Calculated properties

Hg4SeTe3 (R3m) (biaxial ε_∥ = -4.5%, (0001) plane) was studied in r2SCAN+D4, where its volume equals 31.9 Å³/atom. Zn3S2Se (P6_3mc) was studied in PBEsol+D3(BJ), where its volume equals 19.7 Å³/atom. Pt6MoNb (P-6m2) (under uniaxial strain of +2% in the [0001] direction) was studied in rev-vdW-DF2, where its volume equals 15.7 Å³/atom. Ru2LaGe2 (I4/mmm) was studied in PBE, where its volume equals 19.1 Å³/atom. AlTiC2 (P4/mmm) was studied in PET-OMAD-S (machine-learned potential), where its volume equals 9.8 Å³/atom. scheelite-type strontium molybdate (I4_1/a) (under uniaxial strain of +2% in the [001] direction) was studied in PET-MAD-S 1.6 (machine-learned potential), where its volume equals 14.7 Å³/atom. In experiments on unstrained SrMoO4 (I41/a), the volume is 14.64 Å³/atom (298 K, diffraction). Within SevenNet-l3i5 (machine-learned potential), HfSc2BaO6 (R32) is found to have a volume of 13.5 Å³/atom. SnInTe2 (P4/mmm) was studied in PBEsol, where its volume equals 30.2 Å³/atom. Within PBE, MoCrCa2O8 (I-4m2) (remark: doubtful) is found to have a volume of 14.8 Å³/atom. Co3Ir (Pm-3m) was studied in AM05 (remark: doubtful), where its volume equals 11.2 Å³/atom. Pb3SnS4 (Cmmm) (under an applied pressure of 6 GPa) was studied in PBE, where its volume equals 24.2 Å³/atom. Lu2Y2La2O9 (P3m1) (under uniaxial strain of -1.2% in the [0001] direction) was studied in PBE, where its volume equals 14.4 Å³/atom. Within LDA, cubic PTO (under an applied pressure of 5 GPa) is found to have a volume of 11.4 Å³/atom. Experiment gives PbTiO3 (P4mm) at ambient pressure a volume of 12.63 Å³/atom (diffraction). Within r2SCAN, Si9Ge3N16 (P1) (-1% biaxial strain in the (100) plane) is found to have a volume of 10.8 Å³/atom. beta-tin monoselenide (Cmcm) was studied in rev-vdW-DF2, where its volume equals 26.8 Å³/atom. In experiments on SnSe (Fm-3m), the volume is 27.27 Å³/atom (diffraction). ZnK4As2 (R-3m) was studied in PET-OMat-S (machine-learned potential), where its volume equals 37.6 Å³/atom. Experiment gives it a volume of 36.67 Å³/atom (293 K, diffraction).